Calculated properties

We ran r²SCAN on the (10-10) surface of wurtzite ZnSe [P63mc] (7.0 Å film) and found that its ionization potential is 6.0 eV. Measurements on ZnSe (F-43m) find an ionisation energy of 6.7 eV (approximate). When wurtzite gallium phosphide(10-10) (13.3 Å thick layer) is calculated with r²SCAN, the ionization potential is 5.4 eV. Measurements on GaP (F-43m) find an ionisation energy of 6 eV (approximate). We ran r²SCAN on cubic double perovskite BYNO(110) (6.0 Å thick layer) and found that its ionization potential is 5.2 eV. When ordered Si0.5Ge0.25Sn0.25(11-20) [R3m, No. 160] (4.1-Å-thick slab passivated with hydrogen) is calculated with GGA-PBEsol, the ionization potential is 5.0 eV. When an atomically thin sheet of 1T-hafnium disulfide [P-3m1, No. 164] (1 monolayer) is calculated with HSE06@PBE, the ionization potential is 6.9 eV. When ordered PbSe0.6Te0.4(100) [C2/m, No. 12] (6.5 Å thick layer) is calculated with GGA-PBE, the ionization potential is 4.5 eV. We ran PBE+D3(BJ) on an atomically thin sheet of Bi2InSbTe6 [Pm, No. 6] (2-layer) (remark: doubtful) and found that its ionization potential is 5.2 eV. When the (010) surface of Nb2O5 [Pmmn] (6.4 Å film) is calculated with HSE06@PBE, the ionization potential is 7.0 eV. In the lab, Nb2O5 (phase not stated) shows an ionisation energy of 7.79 eV. We ran LDA on an atomically thin sheet of MoSeTe [P-3m1, No. 164] (3-layer) (remark: doubtful) and found that its ionization potential is 5.1 eV. When a sheet of WSTe is calculated with r²SCAN (remark: doubtful), the ionization potential is 4.4 eV. We ran GGA-PBE on the (110) surface of SnSiC2 [I-42d] (10.1 Å film) and found that its ionization potential is 5.1 eV. We ran r2SCAN+rVV10 on an atomically thin sheet of B6C3SeS2 (remark: doubtful) and found that its ionization potential is 4.8 eV. When a (110) thin film of LiSi2N3 (~9 Å thick, indexed on the ordered crystal's axes) is calculated with r²SCAN, the ionization potential is 5.7 eV. When PbSnTe2(010) [C2/m, No. 12] (11.5 Å thick layer) is calculated with r2SCAN+rVV10, the ionization potential is 4.5 eV. We ran GGA-PBE on the (010) surface of Mg2CdHg2S2Te3 [Cm] (4.4 Å film) and found that its ionization potential is 5.6 eV. When InAlO3(10-10) [P63/mmc, No. 194] (11.3 Å thick layer) is calculated with GGA-PBEsol, the ionization potential is 5.6 eV. We ran HSE on hexagonal sodium bismuthide(0001) [P63/mmc, No. 194] (14.4 Å thick layer) and found that its ionization potential is 3.1 eV. When rutile titanium dioxide(001) [P42/mnm, No. 136] (7.4 Å thick layer) is calculated with GGA-PBE, the ionization potential is 5.7 eV. In the lab, it shows an ionisation energy of 7.36 eV (single crystal, (001) face, photoelectron spectroscopy). When the (010) surface of YTaO4 [P2/c] (16.1 Å film) is calculated with GGA-PBEsol, the ionization potential is 7.4 eV. When B3 beryllium telluride(110) (11.9 Å thick layer) is calculated with GGA-PBEsol, the ionization potential is 5.2 eV. When an atomically thin sheet of ordered WS1.5Se0.5 [P2/m, No. 10] (4-layer) is calculated with rev-vdW-DF2, the ionization potential is 5.0 eV. We ran PW91 on ordered PbS0.6Se0.4(010) [Immm, No. 71] (9.2 Å thick layer) and found that its ionization potential is 4.5 eV. We ran r²SCAN on YScN2(100) [P4/nmm, No. 129] (8.4 Å thick layer) and found that its ionization potential is 2.8 eV. We ran PBE+D3 on In2GaSb3(010) [Imm2, No. 44] (6.8 Å thick layer) and found that its ionization potential is 4.4 eV.